{"formula": "CdHg2Zn2Te5", "sg": "Imm2", "case": "(010) surface, 4.5 Å film", "xc": "r²SCAN", "computed minimum direct energy gap [eV]": 1.789}
{"formula": "rhombohedral PbBrI", "sg": "R3m, no. 160", "case": "2D form, 1L", "xc": "HSE06@PBE", "computed minimum direct energy gap [eV]": 3.854}
{"formula": "Si3N4", "case": "(0001) thin film, about 7 Å thick, with arsenic in place of the outermost nitrogen", "xc": "LDA", "computed minimum direct energy gap [eV]": 1.243}
{"formula": "orthorhombic MgGeAs2", "sg": "Pna21, no. 33", "xc": "PBEsol+D3", "computed minimum direct energy gap [eV]": 0.791}
{"formula": "rutile-type SiO2", "case": "(110) facet, 6.0 Å thick", "xc": "PBE", "computed minimum direct energy gap [eV]": 3.981, "experimental value": "bulk SiO2 (P42/mnm): optical gap 8.75 eV (single crystal, 290 K, optical absorption threshold)"}
{"formula": "CdHgZnTe3", "case": "(010) film, about 9 Å thick ({100} on the underlying tetragonal axes), with S for the outermost Te", "xc": "HSE06@PBE", "computed minimum direct energy gap [eV]": 1.241}
{"formula": "hexagonal ordered Si0.5Sn0.5", "sg": "P63mc, no. 186", "case": "(10-10) facet, H-terminated 3.7 Å slab", "xc": "HSE06@PBE", "computed minimum direct energy gap [eV]": 2.083}
{"formula": "rocksalt SrS", "sg": "Fm-3m, no. 225", "case": "(001) facet, 9.0 Å thick", "xc": "r²SCAN", "computed minimum direct energy gap [eV]": 2.939, "experimental value": "bulk SrS (NaCl structure, Fm-3m): smallest direct gap 4.83 eV (2 K, at X)"}
{"formula": "monoclinic Sc2TiSiO7", "sg": "Cm, no. 8", "xc": "WC", "computed minimum direct energy gap [eV]": 4.178}
{"formula": "hexagonal HfC", "sg": "P63/mmc, no. 194", "case": "(0001) facet, 7.0 Å thick", "xc": "PBE", "computed minimum direct energy gap [eV]": 0.907}
{"formula": "rhombohedral ordered Mg0.5Zn0.5Se", "sg": "R3m, no. 160", "case": "(11-20) facet, 8.2 Å thick", "xc": "HSE06@PBE", "computed minimum direct energy gap [eV]": 3.246}
{"formula": "monoclinic ordered W0.5Mo0.5O3", "sg": "Pm, no. 6", "case": "2D form, 1L", "xc": "PBE", "computed minimum direct energy gap [eV]": 2.192}
{"formula": "ZrHfC2", "sg": "R-3m", "case": "(10-10) surface, 3.8 Å film", "xc": "LDA", "computed minimum direct energy gap [eV]": 0.434}
{"formula": "CuPt-ordered InGaP2", "sg": "R3m", "case": "(11-20) surface, 8.0 Å film", "xc": "PBE+D3(BJ)", "computed minimum direct energy gap [eV]": 1.717, "experimental value": "bulk InGaP2 (R3m): band gap 1.8 eV (spontaneously ordered sample, approximate value)"}
{"formula": "antifluorite Li2Te", "case": "(111) facet, 14.9 Å thick", "xc": "HSE06@PBE", "computed minimum direct energy gap [eV]": 3.767}
{"formula": "rhombohedral Hg2AsI", "sg": "R3m, no. 160", "case": "(11-20) facet, 9.0 Å thick", "xc": "PBEsol", "computed minimum direct energy gap [eV]": 1.355}
{"formula": "CaTlScN2", "sg": "R3m", "xc": "HSEsol", "computed minimum direct energy gap [eV]": 2.882}
{"formula": "rhombohedral InSbSTe2", "sg": "R3m, no. 160", "case": "2D form, 2-layer", "xc": "HSE06@PBE", "computed minimum direct energy gap [eV]": 1.232}
{"formula": "monoclinic ordered In0.2Ga0.8P0.6As0.4", "sg": "Cm, no. 8", "case": "(010) facet, 7.9 Å thick", "xc": "HSE06@PBE", "computed minimum direct energy gap [eV]": 2.035}
{"formula": "zinc-blende GaSb", "sg": "F-43m", "case": "(110) surface, 12.8 Å film", "xc": "PBE0@PBE", "computed minimum direct energy gap [eV]": 2.064, "experimental value": "bulk GaSb (F-43m): band gap 0.67 eV (direct)"}
{"formula": "tetragonal Ga3AsSb2", "sg": "I-4m2, no. 119", "case": "(100) facet, 8.4 Å thick", "xc": "LDA", "computed minimum direct energy gap [eV]": 0.428}
{"formula": "Zn2SeTe", "sg": "P3m1", "case": "(11-20) surface, 4.1 Å film", "xc": "HSE06@PBE", "computed minimum direct energy gap [eV]": 3.613, "experimental value": "bulk ZnSe0.5Te0.5 (alloy, F-43m): band gap 2.3 eV"}
{"formula": "wurtzite AlN", "sg": "P63mc", "case": "(10-10) surface, 10.8 Å film", "xc": "PBEsol+D3(BJ)", "computed minimum direct energy gap [eV]": 2.704, "experimental value": "bulk AlN (wurtzite, P63mc): band gap 6.2 eV (300 K, direct)"}
{"formula": "rhombohedral NaNCO", "sg": "R3m, no. 160", "case": "(11-20) facet, 8.6 Å thick", "xc": "HSE06@PBE", "computed minimum direct energy gap [eV]": 5.871}
{"formula": "rutile HfO2", "xc": "HSE06", "computed minimum direct energy gap [eV]": 5.635, "experimental value": "HfO2 (monoclinic, P21/c): smallest direct gap 5.61 eV (powder, 300 K, diffuse reflectance)"}
{"formula": "InGa4As4Sb", "sg": "R3m", "case": "(11-20) surface, 8.3 Å film", "xc": "HSEsol", "computed minimum direct energy gap [eV]": 1.661}
{"formula": "monoclinic ordered In0.75Ga0.25Se0.75S0.25", "sg": "Cm, no. 8", "case": "2D form, 2-layer", "xc": "HSE06@PBE", "computed minimum direct energy gap [eV]": 1.833}
{"formula": "zircon (ZrSiO4)", "case": "(110) facet, 4.6 Å thick", "xc": "HSE06@PBE", "computed minimum direct energy gap [eV]": 6.062}
{"formula": "tetragonal Bi2O2Se", "sg": "I4/mmm, no. 139", "case": "(101) facet, 11.2 Å thick", "xc": "LAK", "computed minimum direct energy gap [eV]": 2.100}
{"formula": "orthorhombic In2AlP3", "sg": "Imm2, no. 44", "case": "(010) facet, 18.2 Å thick", "xc": "HSE06@PBE", "computed minimum direct energy gap [eV]": 2.236}
{"formula": "B-Ta2O5", "case": "(001) facet, 8.1 Å thick", "xc": "HSEsol", "computed minimum direct energy gap [eV]": 4.459, "experimental value": "bulk Ta2O5 (Amm2): band gap 4.0 eV (powder, diffuse reflectance)"}
{"formula": "zinc-blende GaAs", "sg": "F-43m", "case": "(110) surface, 12.1 Å film", "xc": "HSEsol", "computed minimum direct energy gap [eV]": 1.749, "experimental value": "bulk GaAs (zincblende, F-43m): band gap 1.42 eV (300 K, spectroscopic ellipsometry)"}